DFT results

- ZrHfO$_{4}$ in I4$_{1}$/a, #88, uniaxial [001] strain of -2.4%: WC calculated smallest direct gap 3.984 eV
- CaCNSb in R3m, #160, cell parameters taken from CaCNAs: HSEsol calculated smallest direct gap 1.082 eV
- ZnCd$_{2}$MgO$_{4}$ in Pm, #6, (100) biaxial strain, ε = -1.6%: HSE06@PBE calculated smallest direct gap 1.964 eV
- ScTeCl, 2D sheet, uniaxial ε = -1% along the shortest lattice translation: HSEsol calculated smallest direct gap 3.045 eV
- ScGe$_{2}$SbTe$_{5}$ in P3m1, #156, uniaxial [11-20] strain of +1%: PBE0 calculated smallest direct gap 1.238 eV
- Ga$_{2}$InAs$_{3}$ in Imm2, #44, under 0.5 GPa: DFT-HSE06 calculated smallest direct gap 0.998 eV
- GaB3N2P2 in P-6m2, on the lattice of AlB3N2P2: HSE03 calculated smallest direct gap 0.943 eV
- Ti$_{2}$PbSrO$_{6}$ in I-42m, #121: DFT-PBE calculated smallest direct gap 2.045 eV
- trigonal Te in P3$_{1}$21, #152, +2% strain along the [11-20] axis, no transverse cell relaxation: PBE+D3(BJ) (remark: doubtful: the gap is so narrow that the bands may be crossed or inverted) calculated smallest direct gap 0.046 eV [lab value: unstrained Te (P3121): band gap 0.34 eV (300 K)]
- In2GaAlO6 (indium gallium aluminum oxide) in R3, -1.6% (0001) biaxial strain: DFT-PBE calculated smallest direct gap 2.215 eV
- anatase-type ZrO$_{2}$: DFT-PBEsol calculated smallest direct gap 4.103 eV [lab value: ZrO2 (monoclinic, P21/c): smallest direct gap 5.3 eV (electron energy loss spectroscopy)]
- LaScBr4Cl2 in Pm, +1.5% uniaxial strain along [001]: PW91 calculated smallest direct gap 2.410 eV
- Ta2O5 in Pmmn, at 3 GPa: HSE06@PBE calculated smallest direct gap 4.515 eV [lab value: Ta2O5 (Amm2) at ambient pressure: band gap 4.0 eV (powder, diffuse reflectance)]
- WTe$_{2}$, 2D sheet, biaxial in-plane strain ε = -0.5%: DFT-PBE calculated smallest direct gap 1.296 eV
- Pb2F2ClBr in P4mm, -3% uniaxial strain along [100]: DFT-HSE06 calculated smallest direct gap 4.109 eV
- ZrHfGeSiO$_{8}$ in I-4, #82, +2.25% strain along the [100] axis, no transverse cell relaxation: HSE06@PBE calculated smallest direct gap 6.081 eV
- Ga$_{3}$AsSb$_{2}$ in Imm2, #44, +1.8% shear deformation between [010] and [001]: PBE0 calculated smallest direct gap 1.334 eV
- AlLaO$_{3}$ in P3m1, #156: LAK calculated smallest direct gap 3.314 eV [lab value: AlLaO3 (rhombohedral perovskite, R-3c): band gap 5.5 eV (single crystal, 300 K, VUV optical absorption)]
- Zr$_{2}$HfGeO$_{8}$ in Amm2, #38: DFT-PBEsol calculated smallest direct gap 2.608 eV
- PbS in Cmcm: HSE06@PBE (remark: doubtful) calculated smallest direct gap 1.549 eV [lab value: PbS (rocksalt, Fm-3m): smallest direct gap 0.41 eV (300 K)]
- GaInN$_{2}$ in Cm, #8: DFT-PBE calculated smallest direct gap 0.485 eV [lab value: In0.5Ga0.5N (alloy, wurtzite, P63mc): band gap 1.75 eV (film, 295 K, optical absorption)]
- Ga2AlN3 in Immm: DFT-HSE06 calculated smallest direct gap 2.781 eV [lab value: Ga2AlN3 (alloy, P63mc): band gap 4.09 eV (film, photoluminescence peak)]
- SnZnCdGeO$_{6}$ in R3, #146, +1.8% shear deformation between [0001] and [1-100]: HSE06@PBE calculated smallest direct gap 3.331 eV
- Be$_{3}$CdSeTe$_{3}$ in Pmm2, #25: DFT-HSE06 calculated smallest direct gap 2.896 eV
- γ-P$_{3}$N$_{5}$: DFT-r2SCAN calculated smallest direct gap 3.839 eV
- SnZrBa$_{2}$O$_{6}$ in P4/mmm, #123: HSE06@PBE calculated smallest direct gap 4.358 eV [lab value: BaZr0.5Sn0.5O3 (alloy, Pm-3m): band gap 4.2 eV (UV-vis diffuse reflectance at room temperature)]
- SnPbLi$_{2}$Te$_{4}$ in I-4, #82: DFT (LDA) calculated smallest direct gap 0.791 eV
- SiO$_{2}$ in Pna2$_{1}$, #33, uniaxial [001] strain of -2.25%: PBE0 calculated smallest direct gap 8.281 eV [lab value: unstrained SiO2 (P42/mnm): optical gap 8.75 eV (single crystal, 290 K, optical absorption threshold)]
- In2AlGaAs4 in Pm: PBE0@PBE calculated smallest direct gap 1.688 eV
- NbTaK$_{2}$O$_{6}$ in R3m, #160: DFT-HSE06 calculated smallest direct gap 3.619 eV
- CSi$_{2}$O$_{6}$ in C2, #5: LDA+U calculated smallest direct gap 5.974 eV
- GaIn$_{3}$Te$_{2}$Se$_{2}$ in P3m1, #156, uniaxial [1-100] strain of -4.5%: HSE03 calculated smallest direct gap 0.927 eV